Within hybrid DFT (HSE06), monoclinic Ag₂S₄SiZn in Pc, no. 7 (-1.5% uniaxial deformation along [010]) is found to have a volume of 21.0 Å³/atom.
monoclinic AlGa₃SeTe₃ in Cm, no. 8 (+0.5% biaxial strain parallel to (001)) was studied in rev-vdW-DF2, where its volume equals 29.5 Å³/atom.
Within rev-vdW-DF2, trigonal MoS₆SnZr in P3m1, no. 156 is found to have a volume of 20.8 Å³/atom.
tetragonal Ba₅Si in P4/mmm, no. 123 was studied in PET-OMat-S (machine-learned potential), where its volume equals 52.6 Å³/atom.
Within DFT (r2SCAN), monoclinic Cd₂HgS₂Te in Cm, no. 8 (pressure: 3 GPa) is found to have a volume of 27.2 Å³/atom.
Within rigid-ion Morse (force field), CaMg3Ge8O20 in Pm is found to have a volume of 10.6 Å³/atom.
Experiment gives Mg2N3P (Cmc21) a volume of 10.87 Å³/atom (diffraction). Within DFT (PBEsol), orthorhombic Mg₂N₃P in Cmce, no. 64 is found to have a volume of 10.1 Å³/atom.
Within DFT (r2SCAN), monoclinic SBN50 in P2/m, no. 10 (-1.2% biaxial strain parallel to (100)) is found to have a volume of 13.5 Å³/atom.
As measured, Ag3PO4 (P-43n) has a volume of 13.68 Å³/atom (diffraction). cubic silver phosphate in P-43n, no. 218 was studied in hybrid DFT (HSE06), where its volume equals 13.9 Å³/atom.
Within rev-vdW-DF2, orthorhombic hafnium trisulfide in Cmcm, no. 63 (-1% biaxial strain parallel to (010)) is found to have a volume of 20.3 Å³/atom.
Within DFT (PBEsol), tetragonal Fe₆SiSn in P4/mmm, no. 123 (treated as non-magnetic) is found to have a volume of 11.2 Å³/atom.
Within DFT (PBEsol), tetragonal RhV₇ in I4/mmm, no. 139 (-3% biaxial strain parallel to (001)) is found to have a volume of 12.5 Å³/atom.
tetragonal CuLi₈ in I4/mmm, no. 139 (+1% biaxial strain parallel to (100)) was studied in DFT (PBEsol), where its volume equals 17.6 Å³/atom.
Within DFT (PBEsol), monoclinic Ge₂NiPt in Pm, no. 6 (-2.4% biaxial strain parallel to (100)) is found to have a volume of 14.4 Å³/atom.
Within SevenNet-0 (machine-learned potential), monoclinic Ca₂HgI₂O₂ in C2/m, no. 12 is found to have a volume of 25.9 Å³/atom.
orthorhombic O₃Pb₂Pd in Immm, no. 71 was studied in DFT (r2SCAN), where its volume equals 15.7 Å³/atom.